Computed values

With PBE, we obtain for trigonal ordered ZnS₀.₅Se₀.₅ in P3m1 a calculated bandgap energy of 1.37 eV.

Experimentally, unstrained ScN (Fm-3m) has a band gap of 0.9 eV. Calculations on hexagonal ScN (scandium mononitride) in P6₃mc (lattice parameters set to GaN values) with PW91 yield a calculated bandgap energy of 2.82 eV.

Calculations on an atomically thin sheet of Cd₄S₂SeTe with PBE yield a calculated bandgap energy of 0.00 eV.

In experiments on Nb2O5 (phase not stated), the band gap is 3.4 eV (n-type). Calculations on orthorhombic Nb₂O₅ (niobium(V) oxide) in Cmmm (uniaxial strain ε = +0.8% along [100]) with r²SCAN yield a calculated bandgap energy of 1.89 eV.

Calculations on rhombohedral Ag₃BiS₃ (silver bismuth sulfide) in R3c with HSE06@PBE yield a calculated bandgap energy of 1.61 eV.

Calculations on In2SeS in P-3m1 with HSE06 yield a calculated bandgap energy of 1.21 eV.

In experiments on Al0.25In0.75P (alloy, P63mc), the band gap is 2.05 eV (nanostructure, 300 K, cathodoluminescence). Calculations on cubic ordered Al₀.₂₅In₀.₇₅P in P4̄3m (+2% uniaxial deformation along [110], cell otherwise fixed) with GW (G₀W₀@PBEsol) yield a calculated bandgap energy of 1.60 eV.

With r2SCAN0, we obtain for rhombohedral BaLa₂TiO₆ (barium lanthanum titanium oxide) in R32 (pressure: 4 GPa) a calculated bandgap energy of 4.49 eV.

With GW (G₀W₀@PBE), we obtain for antifluorite rubidium selenide a calculated bandgap energy of 3.26 eV.

Calculations on hexagonal MgS (magnesium sulphide) in P6₃mc with HSE06@PBE yield a calculated bandgap energy of 4.36 eV.

Calculations on monoclinic Ge₄SSe₂Te in Pm (uniaxial strain ε = +3% along [010]) with LDA yield a calculated bandgap energy of 0.50 eV.

Calculations on orthorhombic SnHf₂GeO₈ in Immm (uniaxial strain ε = +2.4% along [100]) with HSE06@PBE yield a calculated bandgap energy of 3.70 eV.

Calculations on tetragonal ordered Sc₀.₅In₀.₅N in P4/mmm (uniaxial strain ε = -1.5% along [001]) with GW (G₀W₀@LDA) yield a calculated bandgap energy of 1.40 eV.

With vdW-DF-cx, we obtain for monoclinic ordered MoS₀.₇₅Te₁.₂₅ in Pm (biaxially strained by +1.5% in the (001) plane) a calculated bandgap energy of 0.00 eV.

Calculations on trigonal intermetallic PtNiAl₃ in P3m1 (pressure: 4 GPa) with PBEsol yield a calculated bandgap energy of 0.00 eV.

Calculations on cubic RbAlO₂ (rubidium aluminate) in Fd3̄m (biaxially strained by -1.5% in the (110) plane) with HSE06@PBE yield a calculated bandgap energy of 5.05 eV.

With AM05, we obtain for monoclinic Ge₂SiN₄ in Cc a calculated bandgap energy of 2.73 eV.

Calculations on Pb4SSe3 in P4/mmm with LDA yield a calculated bandgap energy of 0.00 eV.

Calculations on orthorhombic LiCrTiO₄ (lithium chromium titanate) in Imma (biaxially strained by +0.8% in the (010) plane) with PBEsol yield a calculated bandgap energy of 0.95 eV.

With PBEsol, we obtain for cubic Sn₃P₂ (tin phosphide) in Pn3̄m a calculated bandgap energy of 0.00 eV.

With HSEsol, we obtain for BiSbTe3 in R3m a calculated bandgap energy of 0.26 eV.

Calculations on rhombohedral ordered Mg₃Sb₁.₅As₀.₅ in R3̄m (pressure: 2 GPa) with r²SCAN yield a calculated bandgap energy of 0.51 eV.

Calculations on monoclinic ordered Ge₀.₅Sn₀.₅O₂ in C2 with HSE06 yield a calculated bandgap energy of 4.15 eV.

With LDA, we obtain for rhombohedral GaInPAs in R3m (remark: doubtful: the gap is so narrow that the bands may be crossed or inverted) a calculated bandgap energy of 0.14 eV.

Experiment gives ZnAg2GeS4 (phase not stated) a band gap of 2.5 eV (powder). With HSE06@PBE, we obtain for tetragonal ZnAg₂GeS₄ in I4̄ a calculated bandgap energy of 2.08 eV.

Calculations on trigonal InGa₂AlSe₄ (indium gallium aluminum selenide) in P3m1 (biaxially strained by +2% in the (0001) plane) with LDA yield a calculated bandgap energy of 0.26 eV.

Experiment gives GaSe (layered) a band gap of 2.05 eV (300 K, direct). With LDA, we obtain for cubic GaSe (gallium(II) selenide) in F4̄3m a calculated bandgap energy of 0.00 eV.

Calculations on tetragonal Ga₃N₂Sb in I4̄m2 with HSEsol yield a calculated bandgap energy of 0.00 eV.

Calculations on monoclinic TaNb₂W₃C₅ (tantalum niobium tungsten carbide) in Cm with PBE yield a calculated bandgap energy of 0.00 eV.

Calculations on tetragonal LuTaO₄ (lutetium tantalate) in P4̄m2 (pressure: 4 GPa) with PBE0@PBE yield a calculated bandgap energy of 5.22 eV.

With HSE06, we obtain for a sheet of FeSe (remark: doubtful) a calculated bandgap energy of 0.00 eV.

When WO3 (phase not stated) is measured, the band gap is 2.8 eV (orthorhombic). Calculations on tetragonal WO₃ (tungsten(VI) oxide) in P4/nmm with PBEsol yield a calculated bandgap energy of 0.54 eV.